formula; symmetry; case; theory; computed band gap [eV]; measured
Th3Ge2 (101); P4/mbm; 5.5-Å-thick slab; DFT-r2SCAN; 0.00; -
WMoC2S2; Cm; -; DFT-PBE; 0.00; -
NbRh; -; (110) film, about 8 Å thick, with Ir for the outermost Rh; DFT (LDA); 0.00; -
Fe2SeTe; Pmmn; (100) surface, 7.8 Å film; vdW-DF-cx; 0.00; -
FeAlF5; Immm; (100) surface, 7.2 Å film; DFT-PBE; 0.18; -
baddeleyite-type titanium dioxide (001); P21/c; 12.3-Å-thick slab; DFT-HSE06; 4.22; bulk TiO2 (phase not stated): band gap 3.0 eV (298 K)
GaAl2As2Sb (11-20); P3m1; 8.3-Å-thick slab; DFT-HSE06; 1.49; -
PtCoO2 (11-20); R-3m; 4.2-Å-thick slab; DFT-r2SCAN; 0.00; bulk PtCoO2 (delafossite 3R, R-3m): band gap 0 eV (metallic, no gap)
rock-salt ZrN; Fm-3m; (001) surface, 20.5 Å film; DFT (LDA); 0.00; bulk ZrN (NaCl type, Fm-3m): band gap 0 eV (a metal, no gap)
zirconium triselenide (ZrSe3); P21/m; freestanding sheet, 2 layers thick; DFT (LDA); 0.00; ZrSe3 (P21/m): optical gap 1.1 eV (for indirect transitions, at room temperature, from a Tauc plot of absorption, on a single crystal)
hexagonal copper(II) sulfide; -; -; DFT-r2SCAN; 0.00; -
CdZnSe2 (11-20); P3m1; 6.2-Å-thick slab; GLLB-SC; 3.50; bulk CdZnSe2 (alloy, F-43m): band gap 2.1 eV (experimental value quoted from Adachi's 2009 compilation)
MgZnCdHgSe4; Pm; -; DFT (LDA); 0.62; -
cubic rubidium selenide (110); -; 11.5-Å-thick slab; PBE0@PBE; 3.09; -
BaBiO2Cl; Cmcm; (100) surface, 5.8 Å film; DFT (LDA); 2.50; bulk BaBiO2Cl (Cmcm): band gap 3.71 eV (powder, UV-vis diffuse reflectance)
Rb4PdPtC4; C2/m; -; HSE06@PBE; 2.21; -
Sr2CaMgF8; I4/mmm; -; DFT-PBEsol; 6.27; -
Be3CdS3Se; R3m; (11-20) surface, 3.6 Å film; HSE03; 4.08; -
niobium diarsenide (NbAs2); C2/m; (100)-oriented surface, 8.1-Å-thick slab; DFT-PBE; 0.00; bulk NbAs2 (C2/m): band gap 0 eV (a metal, no gap)
HgZnO2 (110); Cmmm; 6.1-Å-thick slab; PBE+D4; 0.19; -
GeBiSbSe4; R3m; freestanding sheet, thickness 1 layer; r²SCAN+rVV10; 0.19; -
trigonal Te; P3221; (10-11) surface, 8.5 Å film; HSE06+D3(BJ); 0.00; bulk Te (hexagonal, P3121): band gap 0.33 eV
HfZr2TiO8 (010); Cmmm; 10.3-Å-thick slab; DFT-r2SCAN; 1.89; -
Li4NH; I41/a; (001) surface, 12.3 Å film; PBE+D4; 1.10; -
RuCoNi (100); P21/m; 8.7-Å-thick slab; DFT-PBE; 0.00; -
AuIn2; Fm-3m; -; PBE+D3(BJ); 0.00; band gap 0 eV (a metal, no gap)
Al5InAs3P3; P1; -; DFT-PBEsol; 1.36; -
AlGa3PBi2Sb; Cm; -; DFT-PBE; 0.00; -
GeSiO4 (010); Cc; 4.4-Å-thick slab; DFT-PBEsol; 4.04; -
GeSn3Si2N8; Pm; -; DFT-PBEsol; 1.32; -
SnReS4; -; sheet; DFT-HSE06; 0.00; -
zirconia (ZrO2); Pca21; -; DFT-HSE06; 5.56; ZrO2 (phase not stated): band gap 5.8 eV